Calculated properties

β-TaNO (010) surface (P2₁/c, monoclinic), 5.0 Å film | HSE06@PBE | ionisation energy: 4.0 eV
C54-TiSi₂ | DFT (PBEsol) | average volume per atom: 14 A^3/atom [experiment: volume 14.14 Å³/atom (diffraction)]
Ni1 S1 (110) surface (Fm3̄m, cubic), 13.2 Å film | DFT (PBE) | work function Φ: 4.9 eV
TiP-type ZrAs (P63/mmc), Si substituting for As (site 1 of 2), 1 in 16 | r2SCAN meta-GGA | ΔE_sub: 0.9 eV